DFT results

Formula & Space group & Case & Method & Remark & Result & measured \\
\hline
SiO$_2$ & Cc, no. 9 & - & DFT-PBEsol & - & volume 15.5 Å³ per atom & volume 14.65 Å³/atom (diffraction) \\
intermetallic TiMo$_7$ & Cmmm, no. 65 & - & DFT-r2SCAN & - & density of states within about 0.2 eV of the Fermi level 0.673 states/eV per atom & - \\
tin lead silicide Sn$_5$Pb$_3$Si$_2$ & Imm2, no. 44 & -3% biaxial strain in the (010) plane & DFT-PBEsol & - & density of states within about 0.2 eV of the Fermi level 0.184 states/eV per atom; mean in-plane stress, positive in tension -1.985 GPa & - \\
barium bismuth oxide Ba$_2$Bi$_2$O$_7$ & C2/m, no. 12 & - & DFT-HSE06 & - & calculated band gap 2.85 eV & - \\
3C-SiC & F-43m & - & GLLB-SC & - & calculated band gap 2.50 eV & band gap 2.42 eV (3C, indirect, cryogenic temperature) \\
lithium gold iodide Li$_3$AuI$_4$ & Amm2, no. 38 & on the lattice of Li3AgI4 & DSH & - & calculated smallest direct gap 4.052 eV & - \\
In2BiP & P-4m2 & - & DFT (LDA) & - & shear modulus (Hill average) 19.64 GPa; Young's modulus (Hill average) 52.19 GPa; elastic constant C11 80.67 GPa; elastic constant C12 30.66 GPa; elastic constant C13 40.54 GPa; elastic constant C33 72.18 GPa & - \\
intermetallic CoPt$_4$ & I4/mmm, no. 139 & - & r²SCAN-L & - & energy of formation -0.05 eV per atom & - \\
indium vanadium fluoride In$_2$VF$_6$ & C2/m, no. 12 & spins alternating (110) planes & BLYP & - & largest spin moment on one atom 0.994 μB & - \\
Ca4SnTe5 & I4/mmm & - & DFT-r2SCAN & - & hole mass (harmonic mean over directions) 0.106 m_e & - \\
GaB2P2Sb & P3m1 & - & PET-OMAD-S (machine-learned potential) & without LO-TO splitting & top optical phonon 718 cm⁻¹ & - \\
Ag$_3$AsS$_3$ & R3c, no. 161 & - & DFT-PBEsol & - & mean electron mass 0.46 electron masses & - \\
MnRhNiGa & Pmmm & - & DFT-PBEsol & - & lattice constant a 3.296 Å; lattice constant b 3.876 Å; lattice constant c 3.974 Å; density 9.361 g/cm³; mean distance to the nearest neighbour 2.544 Å & - \\
ZnGa$_2$GeN$_4$ & I$\bar{4}$2m, no. 121 & - & N12 & - & bulk modulus 186 GPa & - \\
Ti$_4$CdC$_2$As & P$\bar{6}$m2, no. 187 & on the lattice of Hf4CdC2As & DFT (LDA) & - & calculated band gap 0.00 eV & - \\
La$_2$Te$_2$S & R$\bar{3}$m, no. 166 & +1.5% biaxial strain in the (0001) plane & rev-vdW-DF2 & - & mean electron mass 0.59 electron masses & - \\
copper iron sulfide Cu$_3$FeS$_4$ & I$\bar{4}$2m, no. 121 & - & DFT-HSE06 & - & density of states within about 0.2 eV of the Fermi level 0.259 states/eV per atom; spin polarisation near the Fermi level 97.99 %; largest spin moment on one atom 3.525 μB & - \\
Pb4CdS5 & I4 & - & LAK & - & hole mass (harmonic mean over directions) 0.500 m_e & - \\
K2BaCd2Se4 & C2/m & - & DFT-PBEsol & - & bulk modulus 17 GPa & - \\
barium cadmium phosphide BaCd$_2$P$_2$ & P$\bar{3}$m1, no. 164 & -3% biaxial strain in the (11-20) plane & DFT-PBEsol & without LO-TO splitting & top optical phonon 279 cm⁻¹ & unstrained BaCd2P2 (P-3m1): highest zone-centre phonon 262 cm⁻¹ (powder, Raman) \\
Ag$_2$GeSiTe$_4$ & Fmm2, no. 42 & +1% uniaxial strain along [001] & DFT-HSE06 & - & calculated smallest direct gap 0.671 eV & - \\
intermetallic HfFe$_2$ & Fd$\bar{3}$m, no. 227 & spins parallel & DFT-r2SCAN & - & volume 14.5 Å³ per atom & - \\
Co5Al4 & I4/mmm & -4.5% biaxial strain in the (001) plane, other dimensions held & DFT-r2SCAN & - & density of states within about 0.2 eV of the Fermi level 0.734 states/eV per atom; spin polarisation near the Fermi level -46.04 %; largest spin moment on one atom 1.068 μB & - \\
magnesium platinum silicide MgPtSi & Pnma, no. 62 & - & DFT-PBEsol & - & density of states within about 0.4 eV of the Fermi level 0.302 states/eV per atom & - \\